Computed values

Task: estimate the HSE06 result for Sr<sub>2</sub>BiAlO<sub>6</sub> [No. 225].
Answer: theoretical minimum vertical gap between the valence and conduction bands 1.89 eV

Task: estimate the r2SCAN+rVV10 result for DyH<sub>2</sub>Cl [No. 164] (remark: 4f levels left out).
Answer: theoretical minimum vertical gap between the valence and conduction bands 2.25 eV

Q: What does HSE06 give for Na<sub>3</sub>ScGe<sub>2</sub>Se<sub>6</sub> [No. 163]?
A: The theoretical minimum vertical gap between the valence and conduction bands is 2.76 eV and the theoretical band gap including spin-orbit coupling is 2.70 eV.

Q: What does HSE06 give for Al<sub>2</sub>CsGa<sub>3</sub>Se<sub>9</sub>Te<sub>3</sub>Zn<sub>4</sub> [P1]?
A: The theoretical minimum vertical gap between the valence and conduction bands is 2.82 eV and the theoretical band gap including spin-orbit coupling is 2.66 eV.

Task: estimate the HSE06 result for Sr<sub>6</sub>Bi<sub>2</sub>Mg<sub>2</sub>Te<sub>5</sub> [No. 166].
Answer: theoretical minimum vertical gap between the valence and conduction bands 2.00 eV and theoretical band gap including spin-orbit coupling 0.91 eV

Task: estimate the HSE06 result for SnMoO4F2 [P-1].
Answer: theoretical minimum vertical gap between the valence and conduction bands 3.62 eV and theoretical band gap including spin-orbit coupling 3.45 eV

Task: estimate the HSE06 result for KCuNpS<sub>3</sub> [No. 63].
Answer: theoretical minimum vertical gap between the valence and conduction bands 2.00 eV and theoretical band gap including spin-orbit coupling 1.89 eV

Q: What does HSE06 give for ZnSnP<sub>2</sub> [No. 5]?
A: The theoretical minimum vertical gap between the valence and conduction bands is 1.29 eV and the theoretical band gap including spin-orbit coupling is 1.17 eV.
In experiments on ZnSnP2 (I-42d), the band gap is 1.62 eV and the band gap is 1.69 eV (295 K, band-to-band photoluminescence).

Task: estimate the r2SCAN+U result for FeCrO3 [R32].
Answer: theoretical minimum vertical gap between the valence and conduction bands 2.07 eV
As measured, FeCrO3 (alloy, R-3c) has a band gap of 1.67 eV (diffuse reflectance at room temperature).

Task: estimate the HSE06 result for Cu<sub>2</sub>Ge<sub>2</sub>Se<sub>3</sub> [No. 199].
Answer: theoretical minimum vertical gap between the valence and conduction bands 1.25 eV

Task: estimate the HSE06 result for Sr3ZrF10 [Cmcm].
Answer: theoretical minimum vertical gap between the valence and conduction bands 8.22 eV and theoretical band gap including spin-orbit coupling 8.22 eV

Q: What does HSE06 give for AgCdAsS<sub>3</sub> [No. 95]?
A: The theoretical minimum vertical gap between the valence and conduction bands is 2.41 eV, the density ρ is 5.06 g/cc and the E<sub>compound</sub> − E<sub>competing</sub> phases is 32 meV atom⁻¹.
Experimentally, AgCdAsS3 (C2/c) has a band gap of 2.2 eV (powder).